## Co3FeS4 [P-43m]
r2SCAN results
plasma frequency ωp: 1.96 eV
Fermi-surface rms average of vF: 2.72 ×10⁵ m/s
resistivity–mean free path product (ρλ): 36.5 ×10⁻¹⁶ Ω m²
spin polarization of the current: -100 %

## Cl₄NaSc [C2/c, monoclinic]
r²SCAN+rVV10 results
density of states effective mass for electrons: 6.3 mₑ
effective density of states in the conduction band at 300 K: 4e+20 cm⁻³
CB1–CB2 separation: 0.00 eV
hole mass: 2.6 mₑ
hole DOS mass mdh: 3.4 mₑ
valence band effective density of states Nv at 300 K: 1.6e+20 cm⁻³

## B₄H₁₆NaYb [C2/c, monoclinic]
r2SCAN results
size of the spin moment per ytterbium atom with spin-orbit interaction included: 0.83 μB
net spin moment μS from a spin-orbit calculation: 0.92 μB per formula unit

## LiCaSbCl6 [P-31c]
r²SCAN+rVV10 results
magnitude of the Ca quadrupole coupling constant: 0.473 MHz
highest-frequency Ca NQR line: 0.101 MHz
principal EFG component Vzz at the Sb site: -0.41 ×10²¹ V/m²
EFG asymmetry parameter η at the Sb site: 0.00
magnitude of the Sb quadrupole coupling constant: 5.37 MHz
highest-frequency Sb NQR line: 1.61 MHz

## C₄HfNb₂Ta [P2/m, monoclinic]
r2SCAN results
theoretical E_gap with SO coupling: 0.00 eV

## half-Heusler AuMnSb
r2SCAN results
V/N: 21.2 Å3/atom
experiment: volume 21.58 Å³/atom (diffraction)

## O₈Rb₈Ru₃ [C2/m, monoclinic]
r²SCAN+rVV10 results
plasma frequency ωp: 0.34 eV
Fermi-surface rms average of vF: 0.41 ×10⁵ m/s
resistivity–mean free path product (ρλ): 188 ×10⁻¹⁶ Ω m²
lowest plasma frequency ωp: 0.17 eV
largest principal plasma frequency: 0.52 eV
figure of merit ρλ along the optimal transport axis: 83.8 ×10⁻¹⁶ Ω m²

## PtTi₂W [P4/mmm, tetragonal]
r2SCAN results
shear modulus: 64.7 GPa
Young's modulus E: 176 GPa
Poisson's coefficient ν: 0.36
theoretical density: 12.6 g/cm³
bulk modulus −V(∂P/∂V): 207 GPa
universal elastic anisotropy index: 0.76